Simulation summary

[AM05] Li2PdIn (F-43m), on the lattice of Li2PdAl: density of states within about 0.2 eV of the Fermi level = 0.332 states/eV per atom, mean Fermi velocity = 9.537 10⁵ m/s
[DFT (LDA)] AlAgCu2 (P-3m1), on the lattice of NiAgCu2 (remark: doubtful): density of states within about 0.2 eV of the Fermi level = 0.276 states/eV per atom
[vdW-DF-cx] PbAl2TiO6 (P-3m1): density of states within about 0.2 eV of the Fermi level = 0.359 states/eV per atom
[DFT-PBE] Fe4CdB4Pb (Cmmm): density of states within about 0.2 eV of the Fermi level = 0.568 states/eV per atom, spin polarisation near the Fermi level = 0.69 %, largest spin moment on one atom = 1.164 μB
[DFT-r2SCAN] Ba3Al2Si2 (Immm), (100)-plane biaxial strain: +3%: density of states within about 0.2 eV of the Fermi level = 0.397 states/eV per atom, energy relative to the unstrained cell = 13.56 meV/atom, mean in-plane stress, positive in tension = 2.234 GPa
[PBEsol+SOC] In3NPAs (P3m1): density of states within about 0.2 eV of the Fermi level = 0.115 states/eV per atom
[rev-vdW-DF2] GeSn3C6 (R3m): density of states within about 0.2 eV of the Fermi level = 0.180 states/eV per atom
[DFT-PBEsol] ScNi3 (Pm-3m), constrained to the ScPd3 lattice: density of states within about 0.2 eV of the Fermi level = 1.146 states/eV per atom, mean Fermi velocity = 1.886 10⁵ m/s, spin polarisation near the Fermi level = -55.12 %, shear modulus (Hill average) = 37.96 GPa, Young's modulus (Hill average) = 90.17 GPa, elastic constant C11 = 87.70 GPa
[DFT-PBEsol] TiNi2Cu (Fm-3m), constrained to the TiNi2Au lattice: density of states within about 0.2 eV of the Fermi level = 0.969 states/eV per atom, mean Fermi velocity = 3.264 10⁵ m/s, largest spin moment on one atom = 0.000 μB
[DFT-PBEsol] molybdenum: density of states within about 0.2 eV of the Fermi level = 0.625 states/eV per atom, mean Fermi velocity = 8.000 10⁵ m/s, shear modulus (Hill average) = 129.5 GPa, Young's modulus (Hill average) = 336.2 GPa, elastic constant C11 = 492.8 GPa, elastic constant C12 = 170.0 GPa [observed: shear modulus = 116 GPa (bcc), Young's modulus = 324 GPa (bcc), C11 = 450 GPa (bcc), C12 = 163 GPa (body-centered cubic, quoted earlier experiment)]
[GFN1-xTB (tight binding)] niobium diselenide, free-standing 2D crystal, +0.75% equibiaxial in-plane strain: density of states within about 0.2 eV of the Fermi level = 1.594 states/eV per atom, energy relative to the unstrained cell = 0.630 meV/atom, mean in-plane stress, positive in tension = 0.406 N/m
[DFT (LDA)] TiW2NbSi4 (Pmm2), uniaxial [010] strain of +2%: density of states within about 0.2 eV of the Fermi level = 0.465 states/eV per atom
[DFT-PBE] Mg4PbP2As2 (P4/mmm): density of states within about 0.2 eV of the Fermi level = 0.638 states/eV per atom
[DFT (LDA)] SbTaC2 (P6_3mc), constrained to the SbVC2 lattice: density of states within about 0.2 eV of the Fermi level = 0.412 states/eV per atom
[DFT-PBEsol] TaAl (P-6m2): density of states within about 0.2 eV of the Fermi level = 0.509 states/eV per atom, mean Fermi velocity = 5.698 10⁵ m/s
[DFT-PBEsol] TiSnTe (P3m1): density of states within about 0.2 eV of the Fermi level = 0.618 states/eV per atom, mean Fermi velocity = 4.317 10⁵ m/s
[DFT-PBEsol] IrCoCu2Al4 (Cmm2), +2.25% uniaxial strain along [010] (remark: doubtful): density of states within about 0.2 eV of the Fermi level = 0.090 states/eV per atom
[DFT (LDA)] cubic perovskite BaMoO3: density of states within about 0.2 eV of the Fermi level = 0.384 states/eV per atom, shear modulus (Hill average) = 114.2 GPa, Young's modulus (Hill average) = 291.5 GPa, elastic constant C11 = 406.4 GPa, elastic constant C12 = 122.5 GPa, elastic constant C44 = 98.73 GPa [observed: shear modulus = 94 GPa (cubic perovskite)]
[DFT (LDA)] MoCu (P-6m2), constrained to the MoIr lattice: density of states within about 0.2 eV of the Fermi level = 0.859 states/eV per atom, mean Fermi velocity = 4.761 10⁵ m/s
[DFT-PBE] Cd2BiAsTe6 (P31m): density of states within about 0.2 eV of the Fermi level = 0.577 states/eV per atom
[DFT-r2SCAN] MnCoPd3Ni3 (P-4m2): density of states within about 0.2 eV of the Fermi level = 0.863 states/eV per atom, spin polarisation near the Fermi level = -69.34 %, largest spin moment on one atom = 4.056 μB
[DFT-r2SCAN] WMoReS6, free-standing 2D crystal, uniaxial strain of -2.4% in the sheet plane, transverse to the shortest primitive vector: density of states within about 0.2 eV of the Fermi level = 0.552 states/eV per atom, energy relative to the unstrained cell = 3.755 meV/atom, uniaxial stress, positive in tension = -1.265 N/m
[optB88-vdW] HfZr2CN2 (P3m1): density of states within about 0.2 eV of the Fermi level = 0.290 states/eV per atom
[DFT-PBE] Mn3Ir (P63/mmc), +3.6% shear strain between [1-100] and [0001]: density of states within about 0.2 eV of the Fermi level = 1.117 states/eV per atom, energy relative to the unstrained cell = 7.713 meV/atom, shear stress = 5.877 GPa
[LAK] Ta2HfC3 (Immm): density of states within about 0.2 eV of the Fermi level = 0.252 states/eV per atom
[LDA (VWN)] NbTiSe3Te (P3m1): density of states within about 0.2 eV of the Fermi level = 0.801 states/eV per atom
[r2SCAN+rVV10] Co3NiSi4 (R3), constrained to the Co3PdSi4 lattice: density of states within about 0.2 eV of the Fermi level = 0.403 states/eV per atom
[rev-vdW-DF2] WCrP2I2 (P-6m2): density of states within about 0.2 eV of the Fermi level = 0.656 states/eV per atom
[GFN1-xTB (tight binding)] anti-CdI2-type dititanium oxide, (0001)-plane biaxial strain: -4.5%, cell clamped out of plane: density of states within about 0.2 eV of the Fermi level = 1.768 states/eV per atom, mean Fermi velocity = 0.853 10⁵ m/s, energy relative to the unstrained cell = 67.34 meV/atom, mean in-plane stress, positive in tension = -21.52 GPa
[DFT-PBE] HfZrN2 (P4/nmm), (001)-plane biaxial strain: +2%, cell clamped out of plane: density of states within about 0.2 eV of the Fermi level = 0.324 states/eV per atom, mean in-plane stress, positive in tension = 11.48 GPa
[DFT-PBEsol] CaMg3 (I4/mmm), constrained to the CaAg3 lattice: density of states within about 0.2 eV of the Fermi level = 0.653 states/eV per atom, mean Fermi velocity = 5.501 10⁵ m/s
[DFT-PBE] TiTaSi4 (Amm2): density of states within about 0.2 eV of the Fermi level = 0.424 states/eV per atom